- TaIrZn2 in F-43m, (110) surface, 13.1 Å film: WC calculated band gap 0.00 eV
- Co4Pt3Pd in P4/mmm: PBEsol+DMFT maximum long-time d-shell magnetic moment in the paramagnetic phase 1.560 μ_B, largest instantaneous d-shell moment m_inst 1.881 μ_B
- TaRhCu4 in F-43m: HSE formation energy per atom -0.12 eV atom⁻¹
- TiIrAl3 in Pm-3m, neutral Ir-on-Ti antisite, 30-atom cell: PBEsol+DMFT maximum long-time d-shell magnetic moment in the paramagnetic phase 0.525 μ_B, largest instantaneous d-shell moment m_inst 1.735 μ_B
- Ag₃Ga₂Sr in C2/m, #12: r²SCAN minimum interatomic distance 2.466 Å
- HfSSe in C2/m, #12, freestanding sheet, 3 layers: HISS conduction band minimum below the vacuum level 5.00 eV
- (001) Ca₃Ga₄Si₂ surface in C2/m, #12, 16.5 Å film: HSE near-Fermi-level density of states (DOS, window half-width ≈ 0.2 eV) 0.192 states/eV per atom
- CsCo3O6 in C2/m, neutral O vacancy (site 1 of 2), 30-atom cell: GGA-PBEsol near-Fermi-level density of states (DOS, window half-width ≈ 0.4 eV) 0.736 states/eV per atom, spin polarization around the Fermi energy -52.02 %, M_tot per cell 5.992 μ_B, largest single-site spin moment (m_max) 0.595 μ_B
- P₂Se₄Zr₅ in C2/m, #12, Sc_Zr (site 1 of 3), 1 in 15: PET-OMAD-S (machine-learned potential) (remark: doubtful: it includes the strain energy of another functional's geometry) ΔE_sub -0.67 eV
- (101̄0) AuCoO₂ surface in R3̄m, #166, 8.3 Å film: GGA-PBEsol magnetic moment per atom 0.17 μB/atom
- S₂Se₄Sn₂V in Cm, #8, freestanding sheet, 2 layers: HSE06+D3(BJ) (remark: doubtful) conduction band minimum below the vacuum level 5.88 eV
- AgIn₂Ni₂ in P3̄m1, #164: HSE (remark: doubtful: it includes the strain energy of another functional's geometry) formation energy per atom -0.06 eV atom⁻¹
- ordered Ga₀.₆Al₀.₄P₀.₂As₀.₈ in Cm, #8: PET-MAD-S 1.6 (machine-learned potential) mean atomic volume 22.3 Å3/atom
- (100) Ag₂SrZn₂ surface in P4/nmm, #129, 8.9 Å film: r²SCAN specific surface energy 0.79 J m⁻²
- InAlB2N4 in Pmm2, neutral Al vacancy, 32-atom cell: PBE0-1/3 calculated energy gap between occupied and unoccupied states 2.817 eV, M_tot per cell 1 μ_B, largest single-site spin moment (m_max) 0.372 μ_B
- BiO₇SbSi₂ in C2, #5: TPSS formation energy per atom -2.13 eV atom⁻¹
- Fe₅Ni₃ in R3m, #160, Mo_Fe (site 2 of 5), 20% Mo: r²SCAN lattice parameter a 2.595 Å, c-axis length 49.66 Å, average distance from the dopant site to its 12 nearest neighbors 2.624 Å, atomic volume change ΔΩ/Ω0 5.199 %
- ordered Ga₀.₈Al₀.₂As in Cm, #8: r²SCAN+D3(BJ) (remark: doubtful: it includes the strain energy of another functional's geometry) formation energy per atom -0.47 eV atom⁻¹
- BeHg₃Te₄ in I4̄2m, #121, Cd_Hg (site 2 of 2), 1 in 12: CAM-B3LYP calculated largest spacing between adjacent energy levels near the Fermi level 3.143 eV, calculated energy gap between occupied and unoccupied states 3.143 eV
- Cu₂ZnGeSe₄ (copper zinc germanium selenide) in Fmm2, #42: AM05 mean atomic volume 21.6 Å3/atom; vs measured: Cu2ZnGeSe4 (I-42m): volume 21.73 Å³/atom (diffraction)
- AgLaOSe in P4/nmm, #129, Laᵢ×, 32-atom cell: HSE calculated largest spacing between adjacent energy levels near the Fermi level 2.362 eV, calculated energy gap between occupied and unoccupied states 0.000 eV, M_tot per cell 1 μ_B, largest single-site spin moment (m_max) 0.162 μ_B
- Mg₅Sb in Cmmm, #65, Mn_Mg (site 2 of 3), 1 in 30: HSE12s near-Fermi-level density of states (DOS, window half-width ≈ 0.4 eV) 0.354 states/eV per atom, spin polarization around the Fermi energy -0.56 %, M_tot per cell 4.334 μ_B, largest single-site spin moment (m_max) 4.685 μ_B
- CaNi₄Si₄Y in Cmmm, #65, Au_Ni, 1 in 12: r²SCAN near-Fermi-level density of states (DOS, window half-width ≈ 0.4 eV) 0.585 states/eV per atom
- N₅Ti₄ in I4/m, #87: r²SCAN lattice parameter a 6.662 Å, c-axis length 4.127 Å, density ρ 4.742 g/cm3, mean nearest-neighbor separation 2.039 Å, minimum interatomic distance 2.038 Å
- Ga₃RuTb in Pm3̄m, #221, Ag_Ru, 1 in 6: r²SCAN largest single-site spin moment (m_max) 6.015 μ_B
- Hg2ZnSTe2 in P3m1: Stillinger-Weber (force field) lowest optical phonon frequency at Γ (imaginary shown as negative) 36.34 1/cm
- CsF₄Fe in P4/nmm, #129, V_Fe×, 24-atom cell: PBEsol+DMFT (remark: not the ground state) maximum long-time d-shell magnetic moment in the paramagnetic phase 4.776 μ_B, largest instantaneous d-shell moment m_inst 4.796 μ_B
- (112̄0) SSb₂Sc₃ surface in P3̄m1, #164, 7.8 Å film: optB88-vdW electron work function 4.21 eV
- (112̄0) C₂GaSeTi₄ surface in P6̄m2, #187, 6.3 Å film: r²SCAN near-Fermi-level density of states (DOS, window half-width ≈ 0.2 eV) 0.531 states/eV per atom
- MgNi₅ in Cmmm, #65: PET-OMat-S (machine-learned potential) (remark: without LO-TO splitting) highest Γ-point phonon frequency 353 1/cm
- O₆PbSn₂Sr in Imm2, #44, V_O× (site 2 of 3), 30-atom cell, from the pure elements: HSE formation energy E_f 4.22 eV
- BGaInP₃ in Imm2, #44, Ga_P× (next to 2 B), 30-atom cell, from the pure elements: r²SCAN+SOC (remark: doubtful: it includes the strain energy of another functional's geometry) formation energy E_f 0.74 eV